Simulation summary

* hexagonal CsGdO$_{2}$ (P6$_{3}$/mmc): r2SCAN (remark: without LO-TO splitting) highest zone-center phonon frequency 460 cm⁻¹
* orthorhombic Ag$_{3}$Sb (Pmmn): MACE-MPA-0 (machine-learned potential) formation energy 0.02 eV per atom [expt.: formation enthalpy 0.841 kJ/mol, or 0.00218 eV per atom (extrapolated from 350–500 K, at 298 K, by a solid-state galvanic cell)]
* tetragonal AgCo$_{2}$BO$_{4}$ (I$\bar{4}$2m): PET-OMat-S (machine-learned potential) (remark: not the ground state) shear modulus (Hill average) 45.24 GPa, Young's modulus (Hill average) 122.7 GPa, elastic constant C11 218.6 GPa, elastic constant C12 135.2 GPa, elastic constant C13 121.8 GPa, elastic constant C33 142.2 GPa
* MgSnPAs (I212121): PET-MAD-S 1.6 (machine-learned potential) shear modulus (Hill average) 23.90 GPa, Young's modulus (Hill average) 62.59 GPa, Poisson's ratio (Hill average) 0.309, longitudinal speed of sound in a polycrystal 4.709 km/s, transverse speed of sound in a polycrystal 2.474 km/s, elastic Debye temperature 276.4 K
* hexagonal Ru$_{5}$Pt (P$\bar{6}$2m): r2SCAN+SOC formation energy 0.00 eV per atom
* tetragonal AuPd$_{2}$In (P4/mmm): MS0 density of states within about 0.2 eV of the Fermi level 0.171 states/eV per atom, mean Fermi velocity 6.599 10⁵ m/s
* monoclinic ordered Pt$_{3}$Si$_{0.5}$Ge$_{1.5}$ (C2/m), [100] axis strained uniaxially by -0.8%: PBEsol lowest optical phonon at the zone centre (negative if imaginary) 50.03 cm⁻¹
* rhombohedral PtNi (R$\bar{3}$m), -1% equibiaxial strain in (11$\bar{2}$0): LDA net magnetic moment 0.45 μB per atom [expt.: unstrained Ni0.5Pt0.5 (alloy, Fm-3m): saturation moment per atom 0.22 μB (average moment per atom)]